First-principles data

Formula & Space group & measured & Theory & Remark & Result \\
\hline
indium arsenide InAs & - & highest zone-centre phonon = 218.7 cm⁻¹ (zinc blende, 300 K, micro-Raman backscattering) & r²SCAN+D4 & without LO-TO splitting & highest zone-center phonon 213 cm-1 \\
EuPO4 & P21/c & bulk modulus = 127 GPa (polycrystal) & BLYP & - & bulk modulus 86 GPa \\
MgCaSiO$_4$ olivine & - & formation enthalpy = -2262.7 kJ/mol (monticellite, 298.15 K) & PBE0 & - & formation energy -3.08 eV/atom \\
TiOBr & Pmmn, orthorhombic & band gap = 1.65 eV & PBE0 & - & calculated band gap 2.97 eV \\
rock-salt GdN & - & volume = 15.62 Å³/atom (diffraction) & vdW-DF2 & - & volume 16.5 Å³/atom \\
Be & P63/mmc & C33 = 349 GPa (single crystal), C44 = 162.5 GPa (hcp, single crystal, 298 K), C66 = 132.8 GPa (hcp, 300 K) & BLYP & - & elastic constant C33 358 GPa; elastic constant C44 162 GPa; elastic constant C66 137 GPa \\
intermetallic HfAg & P4/nmm, tetragonal & - & r²SCAN+rVV10, corrected for spin-orbit coupling & - & formation energy -0.12 eV/atom \\
NbFeSb & F-43m & a = 5.95 Å (half-Heusler, ceramic) & optB88-vdW & - & lattice constant a 5.956 Å \\
titanium chloride TiCl$_4$ & P2$_1$/c, monoclinic & - & optB86b-vdW & - & formation energy -1.78 eV/atom \\
InBr3 & C2/m & volume = 30.33 Å³/atom (diffraction) & PBE0 & - & volume 36.6 Å³/atom \\
HoPO4 & I41/amd & - & revTPSS & - & elastic constant C33 368 GPa; elastic constant C44 75.5 GPa; elastic constant C66 17.5 GPa \\
scheelite-type SrMoO4 & I41/a & formation enthalpy = -370 kcal/mol (298 K) & RPBE & - & formation energy -2.46 eV/atom \\